Computed values

Calculations on SiTeS (#148) with r2SCAN meta-GGA yield a volume per atom of 34.9 Å³/atom.
With r2SCAN+rVV10, we obtain for CrTiO4 (I-4m2) a formation energy from the elements of -2.71 eV/atom.
With r2SCAN meta-GGA, we obtain for W2FeNiB2 (#31) a calculated E_g of 0.00 eV.
With DFT (PBE), we obtain for Ta10V2O7 (Amm2) a volume per atom of 13.4 Å³/atom.
With r2SCAN meta-GGA, we obtain for K2PtAs2 (#63) a volume per atom of 28.1 Å³/atom.
Calculations on Mn4Ni3Cu3Ge2 (P-6m2) with r2SCAN meta-GGA yield a volume per atom of 12.9 Å³/atom.
As measured, Be2SiO4 (R-3) has a volume of 8.85 Å³/atom (diffraction). With HSE06 hybrid DFT, we obtain for phenacite (beryllium silicate) a volume per atom of 8.8 Å³/atom.
When ZnSe (P63mc) is measured, the volume is 22.39 Å³/atom (diffraction). Calculations on wurtzite zinc(II) selenide (#186) with r2SCAN meta-GGA yield a volume per atom of 22.8 Å³/atom.